First-principles data

[PBE+D3(BJ)] WReS₂Se₂ in #156: cell volume per atom = 18.3 Å³ per atom
[DFT-PBEsol] Ru2RhNi in Pmmm: cell volume per atom = 12.7 Å³ per atom
[DFT-PBE] Mo3Fe3AlGe in Pm, +2.4% biaxial strain in the (010) plane: cell volume per atom = 14.4 Å³ per atom
[DFT-PBEsol] zinc-blende ZnSe in F-43m, +2.4% uniaxial strain along [110]: cell volume per atom = 22.6 Å³ per atom [experiment: unstrained ZnSe (F-43m): volume = 22.55 Å³/atom (diffraction)]
[DFT-PBE] LiHgSn in P63/mmc: cell volume per atom = 23.4 Å³ per atom
[PBE+D3(BJ)] Hf₃ZrS₆Se₂ in #8, -2.4% biaxial strain in the (100) plane: cell volume per atom = 21.4 Å³ per atom
[PET-OMat-S (machine-learned potential)] BiAlO₃ in #160, at 2.5 GPa: cell volume per atom = 11.3 Å³ per atom
[revPBE] AgIn in #12: cell volume per atom = 22.4 Å³ per atom
[PET-OMAD-S (machine-learned potential)] Ga₅P₂As₂Sb in #119: cell volume per atom = 22.7 Å³ per atom
[DFT-PBEsol] PtPd₃GeSi₃ in #6: cell volume per atom = 15.0 Å³ per atom
[DFT-PBE] Pb₂HfZrO₆ in #123: cell volume per atom = 14.5 Å³ per atom
[rSCAN] HfTaN₂ in #187, at 8 GPa: cell volume per atom = 10.7 Å³ per atom